Relaxed structures from a DFT study of Mn on Nb's site in LiNbO3 (R3c)

They can include metastable forms and reference structures, such as a clean host or a free molecule. Learned potentials proposed many of the starting structures, and made any amorphous part.

A periodic cell (Li16MnNb15O48, charge -1, net moment 3 μB), relaxed in HSE06 with forces of up to 0.14 eV/Å left:
80
Lattice="-5.1376 -8.8986 0 -10.2753 0 0 -5.1376 -2.9662 -9.2559" pbc="T T T"
Li -5.14 -2.961 -9.169
Nb -18.003 -10.389 -8.533
Nb -12.824 -10.393 -8.535
Nb -15.405 -5.905 -8.535
Nb -10.273 -5.931 -8.528
O -14.477 -10.605 -7.671
O -17.35 -8.862 -7.666
O -12.218 -8.85 -7.682
O -9.292 -7.253 -7.652
O -14.411 -7.238 -7.667
O -6.778 -6.165 -7.69
O -11.911 -6.132 -7.657
O -9.624 -4.422 -7.652
O -11.83 -2.791 -7.682
O -9.314 -10.657 -7.595
O -14.848 -4.407 -7.587
O -6.669 -2.738 -7.592
Li -15.41 -8.901 -6.983
Li -10.287 -8.988 -6.919
Li -12.907 -4.395 -6.918
Li -7.618 -4.424 -6.924
Mn -5.139 -2.963 -6.281
Nb -12.851 -7.419 -6.234
Nb -7.7 -7.416 -6.234
Nb -10.277 -2.956 -6.233
O -16.06 -10.337 -5.361
O -13.848 -8.74 -5.361
O -11.219 -7.656 -5.363
O -16.339 -7.619 -5.351
O -8.312 -5.883 -5.374
O -11.301 -4.259 -5.372
O -10.834 -10.382 -5.349
O -8.684 -8.72 -5.34
O -13.487 -5.918 -5.341
O -6.146 -4.189 -5.347
O -13.855 -3.225 -5.342
O -8.663 -3.158 -5.33
Li -5.139 -5.863 -4.695
Li -7.649 -1.508 -4.697
Li -2.62 -1.514 -4.692
Li -10.272 -5.929 -4.616
Nb -10.291 -8.967 -3.957
Nb -12.893 -4.395 -3.959
Nb -7.634 -4.427 -3.957
Nb -15.411 -8.896 -3.909
O -11.929 -9.136 -3.05
O -9.675 -7.409 -3.065
O -11.854 -5.715 -3.062
O -9.301 -4.686 -3.069
O -6.77 -9.101 -3.029
O -14.765 -7.391 -3.022
O -6.682 -5.765 -3.048
O -4.207 -4.675 -3.012
O -12.218 -2.904 -3.049
O -7.076 -2.924 -3.005
O -9.292 -1.315 -3.024
O -4.132 -1.312 -3.007
Li -10.26 -3.008 -2.35
Li -12.812 -7.387 -2.344
Li -7.743 -7.406 -2.347
Li -5.134 -2.969 -2.345
Nb -10.277 -5.929 -1.645
Nb -5.15 -5.933 -1.601
Nb -7.706 -1.469 -1.601
Nb -2.561 -1.488 -1.6
O -11.298 -7.226 -0.75
O -13.489 -8.858 -0.707
O -8.326 -8.875 -0.699
O -6.142 -7.252 -0.711
O -13.805 -6.151 -0.69
O -8.654 -6.169 -0.737
O -10.887 -4.406 -0.747
O -5.78 -4.415 -0.721
O -8.709 -2.772 -0.701
O -3.566 -2.797 -0.721
O -11.208 -1.688 -0.7
O -6.078 -1.686 -0.711
Li -10.281 -8.86 -0.029
Li -12.811 -4.459 -0.028
Li -7.731 -4.465 -0.03

A periodic cell (Li16MnNb15O48, charge -2, net moment 4 μB), relaxed in HSE06 with forces of up to 0.18 eV/Å left:
80
Lattice="-5.1376 -8.8986 0 -10.2753 0 0 -5.1376 -2.9662 -9.2559" pbc="T T T"
Li -15.369 -2.959 -9.164
Nb -17.958 -10.35 -8.572
Nb -12.814 -10.393 -8.525
Nb -15.407 -5.92 -8.543
Nb -10.27 -5.93 -8.52
O -14.466 -10.599 -7.662
O -9.286 -10.522 -7.744
O -17.309 -8.83 -7.681
O -12.214 -8.847 -7.67
O -9.293 -7.259 -7.655
O -14.41 -7.248 -7.666
O -6.778 -6.15 -7.68
O -11.912 -6.127 -7.653
O -14.797 -4.418 -7.653
O -11.814 -2.783 -7.686
O -9.616 -4.427 -7.643
O -6.673 -2.745 -7.573
Li -15.403 -8.896 -6.976
Li -10.282 -8.997 -6.925
Li -12.91 -4.362 -6.934
Li -7.615 -4.442 -6.897
Mn -5.129 -2.965 -6.303
Nb -12.85 -7.403 -6.222
Nb -7.713 -7.42 -6.228
Nb -10.285 -2.964 -6.232
O -16.063 -10.335 -5.354
O -13.844 -8.739 -5.353
O -8.384 -5.933 -5.359
O -11.306 -4.261 -5.372
O -10.857 -10.289 -5.319
O -8.672 -8.741 -5.341
O -16.346 -7.622 -5.338
O -11.227 -7.607 -5.35
O -13.517 -5.917 -5.339
O -6.267 -4.372 -5.292
O -13.829 -3.22 -5.331
O -8.679 -3.157 -5.317
Li -12.786 -10.405 -4.705
Li -5.164 -5.901 -4.675
Li -2.619 -1.523 -4.702
Li -10.281 -5.927 -4.587
Nb -10.313 -8.991 -3.966
Nb -7.596 -4.454 -3.966
Nb -12.917 -4.384 -3.962
Nb -15.415 -8.9 -3.909
O -9.673 -7.393 -3.066
O -11.881 -5.709 -3.071
O -9.349 -4.705 -3.072
O -11.94 -9.123 -3.03
O -6.772 -9.098 -3.02
O -14.769 -7.394 -3.024
O -6.71 -5.799 -2.977
O -4.238 -4.662 -3.016
O -12.222 -2.901 -3.038
O -7.071 -2.928 -3
O -9.3 -1.321 -3.021
O -4.138 -1.31 -2.988
Li -10.257 -3.039 -2.363
Li -12.796 -7.375 -2.348
Li -7.766 -7.415 -2.347
Li -5.141 -2.966 -2.32
Nb -10.244 -5.917 -1.692
Nb -5.15 -5.937 -1.594
Nb -7.702 -1.477 -1.604
Nb -2.559 -1.487 -1.596
O -11.283 -7.225 -0.787
O -10.878 -4.395 -0.756
O -13.474 -8.865 -0.723
O -8.324 -8.874 -0.688
O -6.118 -7.26 -0.684
O -8.644 -6.174 -0.727
O -13.769 -6.119 -0.747
O -5.778 -4.416 -0.704
O -8.698 -2.788 -0.708
O -3.563 -2.798 -0.713
O -11.207 -1.679 -0.702
O -6.069 -1.694 -0.707
Li -10.285 -8.847 -0.041
Li -12.787 -4.452 -0.041
Li -7.731 -4.473 -0.027

A periodic cell (Li16MnNb15O48, charge -3, net moment 5 μB), relaxed in HSE06 with forces of up to 0.10 eV/Å left:
80
Lattice="-5.1376 -8.8986 0 -10.2753 0 0 -5.1376 -2.9662 -9.2559" pbc="T T T"
Li -5.147 -2.971 -9.122
Nb -17.978 -10.365 -8.551
Nb -12.861 -10.377 -8.552
Nb -15.402 -5.949 -8.553
Nb -10.274 -5.932 -8.519
O -14.511 -10.583 -7.674
O -9.315 -10.514 -7.737
O -17.318 -8.841 -7.671
O -12.217 -8.843 -7.667
O -14.414 -7.278 -7.664
O -6.786 -6.163 -7.673
O -11.914 -6.122 -7.651
O -14.727 -4.472 -7.743
O -11.825 -2.793 -7.666
O -6.786 -2.806 -7.744
O -9.302 -7.259 -7.645
O -9.614 -4.424 -7.647
Li -15.415 -8.906 -6.972
Li -10.313 -8.996 -6.913
Li -12.91 -4.364 -6.916
Li -7.597 -4.439 -6.923
Mn -5.139 -2.967 -6.274
Nb -12.844 -7.405 -6.222
Nb -7.716 -7.418 -6.224
Nb -10.27 -2.972 -6.222
O -16.053 -10.341 -5.34
O -10.954 -10.173 -5.297
O -13.846 -8.733 -5.339
O -8.669 -8.746 -5.338
O -16.348 -7.624 -5.33
O -11.227 -7.563 -5.34
O -13.518 -5.918 -5.338
O -8.389 -5.936 -5.35
O -6.266 -4.4 -5.3
O -11.215 -4.3 -5.349
O -13.607 -3.225 -5.299
O -8.645 -3.131 -5.333
Li -12.806 -10.375 -4.683
Li -5.161 -5.898 -4.667
Li -12.854 -1.513 -4.68
Li -10.273 -5.933 -4.565
Nb -10.328 -9.004 -3.969
Nb -7.59 -4.437 -3.968
Nb -12.907 -4.348 -3.968
Nb -15.412 -8.898 -3.91
O -9.652 -7.376 -3.075
O -11.833 -5.747 -3.072
O -9.333 -4.678 -3.079
O -11.936 -9.094 -2.977
O -6.772 -9.099 -3.027
O -14.764 -7.39 -3.022
O -6.705 -5.786 -2.978
O -4.229 -4.656 -3.016
O -12.183 -2.916 -2.978
O -7.048 -2.911 -3.009
O -9.294 -1.317 -3.019
O -4.139 -1.34 -3.01
Li -12.793 -7.361 -2.34
Li -7.782 -7.4 -2.337
Li -10.25 -3.045 -2.345
Li -5.137 -2.97 -2.312
Nb -10.277 -5.934 -1.73
Nb -5.146 -5.931 -1.595
Nb -7.706 -1.477 -1.596
Nb -2.567 -1.486 -1.595
O -11.294 -7.229 -0.768
O -8.642 -6.168 -0.765
O -10.883 -4.398 -0.77
O -13.487 -8.873 -0.705
O -8.376 -8.86 -0.748
O -6.123 -7.247 -0.711
O -13.764 -6.116 -0.741
O -5.777 -4.409 -0.704
O -8.692 -2.82 -0.742
O -3.571 -2.799 -0.702
O -11.223 -1.677 -0.7
O -6.073 -1.691 -0.696
Li -10.299 -8.842 -0.036
Li -12.78 -4.455 -0.04
Li -7.737 -4.494 -0.044

A periodic cell (Li16MnNb15O48, charge -4, net moment 4 μB), relaxed in HSE06:
80
Lattice="-5.1376 -8.8986 0 -10.2753 0 0 -5.1376 -2.9662 -9.2559" pbc="T T T"
Li -5.134 -2.954 -9.125
Nb -17.975 -10.357 -8.551
Nb -12.845 -10.422 -8.595
Nb -10.255 -5.976 -8.583
Nb -15.406 -5.944 -8.554
O -14.515 -10.574 -7.657
O -9.316 -10.507 -7.739
O -17.308 -8.842 -7.663
O -14.432 -7.272 -7.659
O -6.788 -6.158 -7.671
O -14.72 -4.47 -7.743
O -11.841 -2.79 -7.664
O -6.782 -2.827 -7.73
O -12.259 -8.858 -7.627
O -9.288 -7.274 -7.645
O -11.919 -6.114 -7.635
O -9.652 -4.432 -7.609
Li -15.396 -8.913 -6.975
Li -10.333 -9.012 -6.925
Li -7.62 -4.455 -6.921
Li -12.891 -4.375 -6.933
Nb -12.797 -7.391 -6.279
Nb -10.229 -2.989 -6.272
Mn -5.148 -2.974 -6.273
Nb -7.726 -7.419 -6.222
O -16.05 -10.34 -5.333
O -10.958 -10.171 -5.296
O -8.665 -8.753 -5.331
O -13.855 -8.675 -5.293
O -16.36 -7.613 -5.328
O -11.209 -7.563 -5.34
O -13.517 -5.902 -5.328
O -8.396 -5.935 -5.349
O -6.262 -4.417 -5.292
O -11.222 -4.253 -5.306
O -13.627 -3.203 -5.296
O -8.626 -3.13 -5.33
Li -12.812 -10.352 -4.699
Li -15.427 -5.925 -4.682
Li -12.835 -1.525 -4.689
Li -10.274 -5.912 -4.564
Nb -10.334 -8.998 -3.967
Nb -15.389 -8.939 -3.97
Nb -12.912 -4.386 -4.026
Nb -7.589 -4.432 -3.963
O -9.648 -7.373 -3.073
O -11.831 -5.755 -3.065
O -9.337 -4.673 -3.079
O -11.943 -9.088 -2.978
O -6.778 -9.096 -3.014
O -14.811 -7.405 -2.975
O -6.727 -5.783 -2.966
O -4.237 -4.646 -2.997
O -7.036 -2.913 -3.002
O -9.284 -1.335 -3.019
O -4.159 -1.33 -3.003
O -12.227 -2.932 -2.95
Li -10.277 -3.056 -2.363
Li -12.808 -7.367 -2.349
Li -7.771 -7.411 -2.341
Li -5.117 -2.973 -2.307
Nb -10.284 -5.936 -1.727
Nb -2.519 -1.473 -1.653
Nb -5.104 -5.943 -1.648
Nb -7.715 -1.479 -1.594
O -11.29 -7.24 -0.762
O -8.657 -6.151 -0.762
O -10.893 -4.397 -0.769
O -13.496 -8.875 -0.702
O -8.379 -8.845 -0.738
O -6.134 -7.196 -0.652
O -13.744 -6.117 -0.739
O -5.776 -4.401 -0.685
O -8.684 -2.83 -0.736
O -3.578 -2.743 -0.663
O -11.201 -1.678 -0.704
O -6.085 -1.677 -0.695
Li -12.787 -4.431 -0.056
Li -10.283 -8.858 -0.045
Li -7.714 -4.513 -0.05

A periodic cell (Li16MnNb15O48, charge +2, net moment 2 μB), relaxed in HSE06 with forces of up to 0.12 eV/Å left:
80
Lattice="-5.1376 -8.8986 0 -10.2753 0 0 -5.1376 -2.9662 -9.2559" pbc="T T T"
Li -12.834 -7.385 -9.243
Li -7.736 -7.401 -9.24
Li -10.249 -3 -9.245
Nb -12.833 -10.376 -8.553
Nb -10.282 -5.927 -8.559
Nb -17.984 -10.412 -8.527
Nb -15.385 -5.899 -8.528
O -14.774 -4.395 -7.758
O -9.247 -7.213 -7.668
O -11.9 -6.187 -7.662
O -9.669 -4.408 -7.661
O -9.388 -10.679 -7.603
O -14.445 -10.638 -7.647
O -17.387 -8.898 -7.627
O -12.176 -8.921 -7.611
O -14.379 -7.239 -7.64
O -6.76 -6.151 -7.633
O -11.873 -2.803 -7.616
O -6.624 -2.826 -7.621
Li -10.218 -8.793 -7.016
Li -12.882 -4.5 -7.006
Li -7.749 -4.465 -7.034
Li -15.401 -8.904 -6.942
Mn -5.256 -2.763 -6.37
Nb -12.863 -7.43 -6.233
Nb -7.676 -7.392 -6.246
Nb -10.278 -2.962 -6.223
O -10.958 -10.461 -5.536
O -5.838 -4.12 -5.536
O -14.087 -3.187 -5.513
O -8.763 -8.688 -5.364
O -16.034 -10.352 -5.347
O -13.852 -8.73 -5.342
O -11.202 -7.67 -5.329
O -16.348 -7.641 -5.342
O -13.444 -5.888 -5.336
O -8.264 -5.835 -5.344
O -11.335 -4.256 -5.338
O -8.623 -3.222 -5.347
Li -10.27 -5.915 -4.76
Li -7.69 -10.26 -4.558
Li -15.355 -5.965 -4.616
Li -7.848 -1.498 -4.537
Nb -15.412 -8.888 -3.902
Nb -10.222 -8.759 -3.859
Nb -12.788 -4.551 -3.864
Nb -7.809 -4.451 -3.857
O -11.878 -9.118 -3.071
O -6.69 -5.72 -3.079
O -4.192 -4.687 -3.055
O -12.258 -2.936 -3.101
O -7.059 -2.908 -3.104
O -4.14 -1.299 -3.113
O -6.78 -9.119 -3.045
O -14.778 -7.376 -3.029
O -9.575 -7.331 -2.954
O -11.828 -5.81 -2.964
O -9.373 -4.642 -2.96
O -9.267 -1.311 -3.039
Li -5.127 -2.96 -2.398
Li -12.873 -7.478 -2.304
Li -7.629 -7.422 -2.308
Li -10.308 -2.916 -2.305
Nb -5.138 -5.921 -1.594
Nb -7.692 -1.494 -1.61
Nb -2.584 -1.497 -1.614
Nb -10.284 -5.933 -1.484
O -11.227 -1.742 -0.756
O -13.453 -8.859 -0.736
O -8.321 -8.877 -0.702
O -6.162 -7.246 -0.742
O -13.809 -6.172 -0.667
O -10.949 -4.434 -0.689
O -5.781 -4.416 -0.723
O -8.702 -2.801 -0.741
O -3.591 -2.801 -0.749
O -6.068 -1.701 -0.724
O -11.269 -7.268 -0.639
O -8.632 -6.133 -0.626
Li -10.268 -0.046 -0.042

A periodic cell (Li16MnNb15O48, net moment 4 μB), relaxed in HSE06:
80
Lattice="-5.1376 -8.8986 0 -10.2753 0 0 -5.1376 -2.9662 -9.2559" pbc="T T T"
Li -10.282 -11.852 -9.243
Nb -18.016 -10.394 -8.52
Nb -12.813 -10.419 -8.532
Nb -15.413 -5.932 -8.543
Nb -10.275 -5.909 -8.537
O -14.466 -10.611 -7.664
O -17.366 -8.866 -7.653
O -12.195 -8.876 -7.675
O -14.408 -7.248 -7.667
O -9.263 -7.229 -7.67
O -6.761 -6.164 -7.661
O -9.63 -4.411 -7.654
O -11.834 -2.788 -7.679
O -9.344 -10.651 -7.579
O -11.899 -6.155 -7.649
O -14.8 -4.412 -7.6
O -6.649 -2.789 -7.631
Li -15.422 -8.916 -6.962
Li -10.234 -8.87 -7.038
Li -12.852 -4.427 -6.918
Li -7.644 -4.426 -6.912
Mn -5.099 -3.09 -6.383
Nb -12.861 -7.447 -6.242
Nb -7.712 -7.417 -6.228
Nb -10.275 -2.951 -6.231
O -16.066 -10.338 -5.356
O -13.868 -8.748 -5.363
O -8.743 -8.739 -5.362
O -11.207 -7.755 -5.372
O -8.318 -5.884 -5.359
O -11.294 -4.264 -5.376
O -6.107 -4.206 -5.379
O -13.85 -3.26 -5.382
O -10.945 -10.534 -5.311
O -16.36 -7.63 -5.343
O -13.453 -5.953 -5.33
O -8.657 -3.166 -5.329
Li -5.127 -5.885 -4.667
Li -2.642 -1.529 -4.727
Li -10.279 -5.884 -4.618
Li -7.756 -1.492 -4.633
Nb -12.884 -4.402 -3.963
Nb -15.427 -8.889 -3.904
Nb -10.246 -8.854 -3.89
Nb -7.652 -4.415 -3.945
O -11.824 -5.714 -3.063
O -6.683 -5.746 -3.052
O -12.226 -2.899 -3.059
O -11.901 -9.114 -3.046
O -6.784 -9.095 -3.027
O -14.776 -7.384 -3.027
O -9.621 -7.362 -3.024
O -9.292 -4.658 -3.044
O -4.198 -4.681 -3.019
O -7.066 -2.901 -3.022
O -9.284 -1.305 -3.028
O -4.151 -1.311 -3.039
Li -10.264 -2.971 -2.363
Li -12.827 -7.371 -2.338
Li -7.692 -7.384 -2.305
Li -5.13 -2.969 -2.338
Nb -10.285 -5.899 -1.601
Nb -5.146 -5.921 -1.603
Nb -7.705 -1.466 -1.597
Nb -2.564 -1.483 -1.607
O -8.336 -8.863 -0.713
O -13.487 -8.848 -0.712
O -11.296 -7.208 -0.734
O -6.155 -7.243 -0.728
O -13.809 -6.151 -0.681
O -8.663 -6.146 -0.709
O -10.914 -4.374 -0.718
O -5.776 -4.404 -0.725
O -8.706 -2.772 -0.701
O -3.574 -2.788 -0.732
O -11.215 -1.69 -0.705
O -6.08 -1.679 -0.705
Li -10.281 -8.857 -0.013
Li -7.704 -4.461 -0.024
Li -2.575 -4.449 -0.013

A periodic cell (Li16MnNb15O48, net moment 2 μB), relaxed in HSE06 with forces of up to 0.12 eV/Å left:
80
Lattice="-5.1376 -8.8986 0 -10.2753 0 0 -5.1376 -2.9662 -9.2559" pbc="T T T"
Li -10.284 -11.853 -9.228
Nb -18.023 -10.397 -8.518
Nb -12.816 -10.415 -8.531
Nb -15.413 -5.921 -8.536
Nb -10.278 -5.907 -8.542
O -14.47 -10.609 -7.668
O -17.369 -8.868 -7.657
O -12.19 -8.881 -7.67
O -14.404 -7.242 -7.666
O -9.266 -7.229 -7.676
O -11.9 -6.155 -7.651
O -6.763 -6.167 -7.668
O -9.63 -4.41 -7.659
O -11.836 -2.789 -7.68
O -9.34 -10.654 -7.574
O -14.824 -4.409 -7.582
O -6.655 -2.777 -7.606
Li -15.423 -8.914 -6.963
Li -10.226 -8.86 -7.048
Li -12.872 -4.417 -6.909
Li -7.643 -4.431 -6.913
Mn -5.127 -3.084 -6.346
Nb -12.858 -7.443 -6.242
Nb -7.713 -7.416 -6.231
Nb -10.278 -2.952 -6.234
O -16.065 -10.34 -5.358
O -13.862 -8.75 -5.369
O -8.741 -8.737 -5.366
O -11.204 -7.752 -5.373
O -8.331 -5.893 -5.362
O -11.303 -4.261 -5.378
O -6.131 -4.271 -5.395
O -13.866 -3.262 -5.369
O -10.921 -10.571 -5.301
O -16.359 -7.635 -5.347
O -13.452 -5.952 -5.328
O -8.658 -3.17 -5.338
Li -5.13 -5.892 -4.668
Li -2.648 -1.532 -4.73
Li -10.283 -5.862 -4.609
Li -7.76 -1.495 -4.633
Nb -12.884 -4.403 -3.957
Nb -7.638 -4.423 -3.955
Nb -15.426 -8.888 -3.907
Nb -10.239 -8.834 -3.89
O -11.892 -9.108 -3.054
O -11.821 -5.708 -3.06
O -12.226 -2.898 -3.06
O -4.152 -1.308 -3.054
O -6.778 -9.096 -3.026
O -14.773 -7.386 -3.03
O -9.615 -7.354 -3.02
O -6.679 -5.754 -3.049
O -9.283 -4.659 -3.047
O -4.197 -4.683 -3.016
O -7.049 -2.899 -3.045
O -9.275 -1.305 -3.037
Li -10.259 -2.969 -2.366
Li -12.822 -7.367 -2.335
Li -7.686 -7.384 -2.292
Li -5.125 -2.966 -2.338
Nb -10.28 -5.888 -1.595
Nb -5.149 -5.925 -1.602
Nb -7.703 -1.464 -1.605
Nb -2.561 -1.481 -1.609
O -13.486 -8.853 -0.715
O -8.333 -8.864 -0.712
O -11.292 -7.201 -0.737
O -6.153 -7.247 -0.724
O -13.811 -6.155 -0.683
O -8.66 -6.145 -0.703
O -10.909 -4.369 -0.714
O -5.776 -4.406 -0.726
O -8.705 -2.763 -0.703
O -3.575 -2.787 -0.739
O -11.216 -1.684 -0.702
O -6.078 -1.68 -0.711
Li -10.282 -8.854 -0.013
Li -7.705 -4.459 -0.024
Li -2.579 -4.451 -0.014

A periodic cell (Li16MnNb15O48, charge +1, net moment 3 μB), relaxed in HSE06 with forces of up to 0.13 eV/Å left:
80
Lattice="-5.1376 -8.8986 0 -10.2753 0 0 -5.1376 -2.9662 -9.2559" pbc="T T T"
Li -15.398 -11.858 -9.251
Nb -10.294 -5.922 -8.557
Nb -17.989 -10.388 -8.528
Nb -12.801 -10.419 -8.517
Nb -15.401 -5.913 -8.54
O -14.455 -10.626 -7.659
O -17.365 -8.852 -7.66
O -14.398 -7.228 -7.665
O -9.245 -7.202 -7.672
O -11.906 -6.173 -7.66
O -6.75 -6.116 -7.651
O -9.663 -4.402 -7.674
O -11.852 -2.781 -7.655
O -9.354 -10.625 -7.602
O -12.177 -8.901 -7.643
O -14.782 -4.363 -7.644
O -6.65 -2.817 -7.607
Li -7.784 -4.442 -7.058
Li -15.407 -8.914 -6.956
Li -10.199 -8.826 -7.026
Li -12.866 -4.441 -6.909
Mn -5.054 -2.994 -6.462
Nb -12.855 -7.448 -6.237
Nb -7.687 -7.409 -6.236
Nb -10.276 -2.958 -6.23
O -10.901 -10.542 -5.356
O -16.049 -10.345 -5.357
O -13.855 -8.751 -5.364
O -8.733 -8.692 -5.363
O -11.195 -7.716 -5.364
O -16.34 -7.638 -5.358
O -8.263 -5.838 -5.362
O -11.313 -4.261 -5.366
O -5.924 -4.273 -5.36
O -13.921 -3.237 -5.39
O -8.629 -3.21 -5.356
O -13.445 -5.944 -5.331
Li -10.315 -5.894 -4.674
Li -15.36 -5.995 -4.619
Li -7.76 -1.525 -4.605
Li -2.629 -1.483 -4.628
Nb -15.423 -8.903 -3.913
Nb -10.246 -8.817 -3.889
Nb -12.874 -4.445 -3.931
Nb -7.754 -4.443 -3.883
O -11.894 -9.113 -3.06
O -12.247 -2.91 -3.071
O -7.055 -2.909 -3.075
O -4.145 -1.297 -3.071
O -6.784 -9.119 -3.05
O -14.798 -7.378 -3.042
O -9.626 -7.343 -3.001
O -11.846 -5.721 -3.028
O -6.72 -5.742 -3.038
O -4.22 -4.689 -3.026
O -9.349 -4.638 -2.999
O -9.267 -1.312 -3.043
Li -5.131 -2.958 -2.366
Li -12.864 -7.404 -2.321
Li -7.672 -7.417 -2.276
Li -10.302 -2.926 -2.303
Nb -5.154 -5.924 -1.598
Nb -7.699 -1.465 -1.609
Nb -2.578 -1.485 -1.612
Nb -10.288 -5.91 -1.543
O -8.326 -8.864 -0.713
O -13.469 -8.846 -0.73
O -6.169 -7.25 -0.731
O -11.296 -7.229 -0.7
O -13.817 -6.161 -0.687
O -8.67 -6.137 -0.67
O -10.922 -4.387 -0.686
O -5.787 -4.412 -0.717
O -8.712 -2.765 -0.717
O -3.585 -2.789 -0.743
O -11.216 -1.703 -0.729
O -6.076 -1.691 -0.726
Li -15.415 -8.903 -0.032
Li -7.712 -4.441 -0.006
Li -2.589 -4.436 -0.006

A periodic cell (Li16MnNb15O48, charge +1, net moment 1 μB), relaxed in HSE06 with forces of up to 0.16 eV/Å left:
80
Lattice="-5.1376 -8.8986 0 -10.2753 0 0 -5.1376 -2.9662 -9.2559" pbc="T T T"
Li -15.396 -11.857 -9.254
Nb -10.293 -5.923 -8.559
Nb -17.994 -10.39 -8.526
Nb -12.797 -10.421 -8.517
Nb -15.401 -5.917 -8.54
O -14.453 -10.625 -7.661
O -17.368 -8.854 -7.657
O -14.398 -7.231 -7.665
O -9.247 -7.207 -7.67
O -11.903 -6.176 -7.662
O -9.663 -4.403 -7.679
O -11.842 -2.777 -7.664
O -9.352 -10.635 -7.582
O -12.178 -8.896 -7.649
O -6.747 -6.109 -7.64
O -14.775 -4.374 -7.635
O -6.644 -2.808 -7.596
Li -7.788 -4.434 -7.059
Li -15.407 -8.916 -6.955
Li -10.204 -8.828 -7.03
Li -12.85 -4.439 -6.914
Mn -5.028 -3.015 -6.428
Nb -12.857 -7.448 -6.239
Nb -7.688 -7.408 -6.235
Nb -10.275 -2.957 -6.233
O -16.041 -10.343 -5.357
O -13.855 -8.749 -5.363
O -8.733 -8.689 -5.358
O -11.196 -7.725 -5.364
O -16.342 -7.638 -5.356
O -8.272 -5.839 -5.361
O -11.295 -4.266 -5.369
O -5.937 -4.274 -5.359
O -13.826 -3.216 -5.413
O -8.631 -3.213 -5.353
O -10.891 -10.558 -5.339
O -13.445 -5.941 -5.338
Li -10.331 -5.901 -4.664
Li -7.763 -10.383 -4.641
Li -15.355 -6 -4.616
Li -7.758 -1.527 -4.611
Nb -12.884 -4.416 -3.953
Nb -15.424 -8.902 -3.911
Nb -10.246 -8.815 -3.886
Nb -7.783 -4.454 -3.883
O -11.896 -9.115 -3.06
O -12.243 -2.899 -3.066
O -7.054 -2.922 -3.089
O -4.146 -1.296 -3.071
O -6.783 -9.113 -3.044
O -14.796 -7.38 -3.038
O -9.63 -7.337 -3
O -11.857 -5.707 -3.033
O -6.728 -5.742 -3.047
O -4.233 -4.679 -3.047
O -9.371 -4.634 -2.994
O -9.267 -1.314 -3.042
Li -5.133 -2.956 -2.365
Li -12.862 -7.397 -2.325
Li -7.678 -7.414 -2.272
Li -10.307 -2.923 -2.299
Nb -5.154 -5.92 -1.606
Nb -7.701 -1.466 -1.612
Nb -2.574 -1.485 -1.609
Nb -10.308 -5.912 -1.544
O -13.473 -8.851 -0.725
O -8.326 -8.866 -0.71
O -11.307 -7.235 -0.7
O -6.164 -7.246 -0.733
O -13.821 -6.159 -0.686
O -8.683 -6.141 -0.676
O -10.928 -4.385 -0.68
O -5.788 -4.412 -0.72
O -8.711 -2.77 -0.72
O -3.584 -2.791 -0.744
O -11.213 -1.701 -0.722
O -6.077 -1.693 -0.73
Li -15.415 -8.901 -0.026
Li -7.715 -4.448 -0.01
Li -2.595 -4.437 -0.003

A periodic cell (Li16MnNb15O48, charge +2), relaxed in DD-RSH-CAM:
80
Lattice="-5.1376 -8.8986 0 -10.2753 0 0 -5.1376 -2.9662 -9.2559" pbc="T T T"
Li -12.832 -7.384 -9.237
Li -7.737 -7.419 -9.238
Li -10.253 -2.988 -9.237
Li -5.135 -2.968 -9.197
Nb -10.274 -5.929 -8.567
Nb -18.021 -10.402 -8.516
Nb -12.806 -10.406 -8.514
Nb -15.407 -5.888 -8.517
O -9.393 -10.661 -7.686
O -9.243 -7.193 -7.666
O -11.884 -6.202 -7.67
O -9.698 -4.408 -7.665
O -14.8 -4.345 -7.691
O -6.633 -2.803 -7.686
O -14.443 -10.655 -7.638
O -17.418 -8.869 -7.634
O -12.208 -8.9 -7.609
O -14.383 -7.183 -7.636
O -6.74 -6.129 -7.611
O -11.881 -2.776 -7.607
Li -10.222 -8.848 -7.05
Li -12.826 -4.521 -7.049
Li -7.768 -4.427 -7.046
Li -15.41 -8.9 -6.945
Mn -5.135 -2.955 -6.274
Nb -12.85 -7.432 -6.236
Nb -7.689 -7.407 -6.238
Nb -10.289 -2.953 -6.235
O -10.911 -10.59 -5.627
O -5.916 -4.147 -5.649
O -14 -3.043 -5.625
O -8.769 -8.675 -5.351
O -13.409 -5.868 -5.351
O -16.012 -10.346 -5.347
O -13.863 -8.695 -5.347
O -16.37 -7.658 -5.342
O -11.214 -7.695 -5.321
O -8.277 -5.854 -5.328
O -11.342 -4.244 -5.331
O -8.656 -3.251 -5.344
Li -10.278 -5.933 -4.804
Li -7.663 -10.218 -4.532
Li -15.292 -6.045 -4.529
Li -7.863 -1.526 -4.531
Nb -15.411 -8.897 -3.907
Nb -10.214 -8.756 -3.85
Nb -12.749 -4.571 -3.847
Nb -7.863 -4.469 -3.845
O -11.857 -9.155 -3.083
O -6.765 -9.148 -3.053
O -6.7 -5.695 -3.081
O -4.197 -4.69 -3.129
O -12.269 -2.955 -3.082
O -7.099 -2.924 -3.122
O -4.12 -1.291 -3.124
O -14.809 -7.368 -3.05
O -9.251 -1.288 -3.05
O -9.599 -7.336 -2.939
O -11.829 -5.819 -2.939
O -9.402 -4.645 -2.938
Li -5.136 -2.969 -2.401
Li -12.887 -7.484 -2.264
Li -7.626 -7.423 -2.265
Li -10.311 -2.895 -2.263
Nb -5.143 -5.916 -1.607
Nb -7.691 -1.488 -1.61
Nb -2.584 -1.491 -1.608
Nb -10.277 -5.934 -1.444
O -13.421 -8.854 -0.753
O -6.178 -7.196 -0.754
O -8.302 -8.87 -0.719
O -13.814 -6.176 -0.709
O -5.748 -4.404 -0.739
O -8.719 -2.752 -0.716
O -3.591 -2.777 -0.74
O -11.237 -1.752 -0.748
O -6.081 -1.719 -0.731
O -11.268 -7.25 -0.63
O -8.648 -6.129 -0.627
O -10.922 -4.423 -0.633
